Simulation summary

| crystal | symmetry | case | method | remark | result | experiment |
|---|---|---|---|---|---|---|
| tetragonal Ta₂CrCu | P4/mmm, no. 123 | - | hybrid DFT (HSE06) | - | Debye temperature (elastic) 271.6 K | - |
| LaLuO3 | P3m1 | - | AM05 | - | calculated band gap 4.06 eV | LaLuO3 (perovskite, Pnma): optical gap = 5.6 eV |
| cubic Mo₃Fe | Pm3̄n, no. 223 | lattice fixed to that of V₃Fe | AM05 | - | spin polarization around the Fermi energy 10.76 %; maximum spin magnetic moment on a single atom 0.330 μ_B | - |
| YbB12 | Fm-3m | - | PET-OMat-S (machine-learned potential) | - | V/N 8.0 Å^3/atom | volume = 7.99 Å³/atom (293 K, diffraction) |
| 2H-niobium diselenide | - | - | rev-vdW-DF2 | - | Voigt-Reuss-Hill Poisson ratio ν_VRH 0.302 | - |
| orthorhombic FePtNi₄ | Cmmm, no. 65 | ε_biax = +3% in the (100) plane | DFT (r2SCAN) | - | first-shell Ni bond distance (max.) 2.670 Å; εzz (z normal to the (100) plane) -3.579 % | - |
| triclinic SrAsP₂ | P1̄, no. 2 | - | hybrid DFT (HSE06) | - | incompressibility 47 GPa | - |
| hexagonal PuGe₂ | P6/mmm, no. 191 | - | DFT (LDA) | not the ground state | V/N 19.5 Å^3/atom | PuGe2 (I41/amd): volume = 19.36 Å³/atom (diffraction) |
| orthorhombic GdCoPbSi₂ | Aem2, no. 39 | 10 GPa | BEEF-vdW | - | magnetic moment per atom 1.37 μ_B/atom | - |
| monoclinic Al₂SnGeO₇ | Cm, no. 8 | - | MACE-MPA-0 (machine-learned potential) | - | V/N 11.9 Å^3/atom | - |
| trigonal ZnHg₂SSe₂ | P3m1, no. 156 | 3 GPa | HSE12s | - | DOS near EF (about ±0.2 eV) 0.274 states/eV per atom | - |
| monoclinic Rh₃MnAs₄ | Pm, no. 6 | - | DFT (PBEsol) | - | longitudinal wave speed cL in a polycrystal 5.484 km s⁻¹; transverse sound velocity vt of the polycrystalline aggregate 2.852 km s⁻¹; Debye temperature (elastic) 387.3 K | - |